Formula & Space group & System & Theory & Theoretical lowest direct bandgap [eV] & experimental value \\
\hline
B1 lead(II) selenide & - & (001) plane strained biaxially by +1.6% & GGA-PBE & 0.503 & unstrained PbSe (rocksalt, Fm-3m): smallest direct gap = 0.29 eV (300 K) \\
CdZn3O4 & Cm & +2.25% biaxial strain in the (001) plane, other dimensions held & GGA-PBE & 0.283 & CdZn3O4 (alloy, P63mc): band gap = 2.46 eV (film, near-band-edge luminescence) \\